Simulation summary

InGa4As4Sb [R3m]; PBEsol; formation enthalpy -0.22 eV/atom
ordered Sn0.25Si0.75 [Fmm2, #42]; PBEsol; formation enthalpy 0.19 eV/atom
LiAl5O8 [Pmna]; RPBE (remark: doubtful: it includes the strain energy of another functional's geometry); formation enthalpy -2.74 eV/atom
GeSi2N4 [R3m, #160]; PET-OMat-S (machine-learned potential); formation enthalpy -0.66 eV/atom
CuPt-ordered GaAlAs2 [R3m]; revPBE+D3(BJ) (remark: doubtful: it includes the strain energy of another functional's geometry); formation enthalpy -0.32 eV/atom
HfTiV2O8 [C222]; PBE (remark: doubtful: it includes the strain energy of another functional's geometry); formation enthalpy -2.83 eV/atom
LiNbO3-type lithium tantalate; PBE (remark: doubtful: it includes the strain energy of another functional's geometry); formation enthalpy -2.68 eV/atom [measured: formation enthalpy -1416 kJ/mol (rhombohedral, powder, 298 K, oxide melt solution calorimetry with thermochemical cycle)]
Mo3S4Se2 [Cm, #8]; PET-OMAD-S+D3(BJ) (machine-learned potential); formation enthalpy -0.96 eV/atom
Y2ScAl3N6 [C2/m, #12]; LDA; formation enthalpy -1.66 eV/atom
BaGa3Sn2 [P-3m1]; PBEsol; formation enthalpy -0.34 eV/atom
MgCdSe2 [P3m1]; PET-MAD-S 1.6 (machine-learned potential); formation enthalpy -1.12 eV/atom
Al5GaP3As3 [P31m]; PBE; formation enthalpy -0.52 eV/atom
PbGeO2 [Pc, #7], ultrathin sheet, number of layers: 1; rev-vdW-DF2; formation enthalpy -1.28 eV/atom
Pt4Ni3PdSi8 [Pm, #6]; PBEsol; formation enthalpy -0.67 eV/atom
orthorhombic palladium disulfide, ultrathin sheet, number of layers: 1; r2SCAN+rVV10; formation enthalpy -0.29 eV/atom
ordered CrBr2.5Cl0.5, ultrathin sheet; PBE (remark: doubtful: it includes the strain energy of another functional's geometry); formation enthalpy -0.96 eV/atom